Calculated properties

Formula & Space group & experimental value & Method & Remark & Result \\
\hline
gadolinium ruthenium boride GdRu$_{2}$B$_{2}$ & Fddd, no. 70 & - & PBE+U & - & lattice constant a 6.596 Å; lattice constant b 9.006 Å; lattice constant c 9.830 Å \\
cadmium zinc selenide CdZn$_{3}$Se$_{4}$ & P3m1, no. 156 & - & PBE & - & density 5.167 g/cm³; mean distance to the nearest neighbour 2.505 Å; lattice constant a 4.126 Å; lattice constant c 13.62 Å; mean distance from the Se site to its 4 nearest neighbours 2.538 Å \\
rutile TiO2 & P42/mnm & volume 10.38 Å³/atom (diffraction) & GFN1-xTB (tight binding) & - & volume 9.3 Å³/atom \\
LiBiPCl & Pmn2$_{1}$, no. 31 & - & PET-MAD-S 1.6 (machine-learned potential) & without LO-TO splitting & top optical phonon 332 cm-1 \\